Computed values

* orthorhombic ordered Sn0.5Ge0.5O [Cmc21]: rev-vdW-DF2 V/N 17 Å³/atom
* Ni3Fe [I4/mmm], +2.4% biaxial strain in the (001) plane: GGA-PBEsol DOS within ~0.2 eV of E_F 1.000 states/eV per atom, average Fermi velocity 2.408 10⁵ m/s, spin polarization near the Fermi level -67.29 %, maximum local spin moment 2.767 μB, energy difference ΔE with respect to the unstrained lattice 9.187 meV atom⁻¹, average in-plane stress (tensile positive) 5.546 GPa [measured: unstrained Ni3Fe (Pm-3m): ordered moment = 2.97 μB (for Fe, neutron diffraction)]
* monoclinic GeSn2N4 [Pm]: HSE calculated bandgap 1.8 eV
* hexagonal WSi2: GGA-PBE (remark: doubtful: it includes the strain energy of another functional's geometry) ΔE_f -0.3 eV atom⁻¹ [measured: WSi2 (MoSi2-type, C11b, I4/mmm): formation enthalpy = -92 kJ/mol, or -0.318 eV/atom (298 K)]
* orthorhombic LiZnF3 [Cmcm]: MACE-MPA-0 (machine-learned potential) V/N 11 Å³/atom
* tetragonal Cs2ZrF4Cl2 [P4/mmm]: RPBE total DOS at the Fermi energy 0.426 states/eV per atom
* Ba2HfO4 [I4/mmm]: MACE-MPA-0 (machine-learned potential) (remark: without LO-TO splitting) highest Γ-point phonon frequency 522 1/cm
* Ti2MoFe [P2/m], -1% uniaxial strain along [001]: MACE-MPA-0 (machine-learned potential) V/N 15 Å³/atom
* orthorhombic W2TeO9 [Cmmm]: GGA-PBE longest O bond length in the first coordination shell 1.929 angstrom
* cubic AlN [Fm-3m]: GGA-PBEsol Hill-averaged shear modulus G_H 228.4 GPa, Hill Young's modulus E_H 531.6 GPa, single-crystal elastic constant C11 455.8 GPa, single-crystal elastic constant C12 167.3 GPa, single-crystal elastic constant C44 310.9 GPa [measured: AlN (P63mc): shear modulus = 137 GPa (ceramic, 298 K, hot-pressed), Young's modulus = 320 GPa (ceramic, 170 W/m/K grade substrate)]
* rock-salt ScSb [Fm-3m]: r²SCAN (remark: without LO-TO splitting) highest Γ-point phonon frequency 212 1/cm
* rhombohedral ordered Cr2S1.5Se1.5 [R3], +0.8% [0001] uniaxial strain: r²SCAN average transverse strain -0.185 %
* B2 TaRu [Pm-3m]: GGA-PBE (remark: doubtful: the cell is unstable against strain in DFT) single-crystal elastic constant C11 125.8 GPa, single-crystal elastic constant C12 314.6 GPa, single-crystal elastic constant C44 83.23 GPa
* monoclinic PdCo3Ge2Si2 [Pm]: r²SCAN DOS within ~0.2 eV of E_F 0.316 states/eV per atom
* tetragonal TiWNi2 [P4/mmm]: GGA-PBEsol DOS within ~0.2 eV of E_F 0.946 states/eV per atom, average Fermi velocity 2.941 10⁵ m/s, spin polarization near the Fermi level 0.21 %, maximum local spin moment 0.147 μB
* cubic Pb2NbSnO6 [Fm-3m]: PW91 DOS within ~0.2 eV of E_F 0.421 states/eV per atom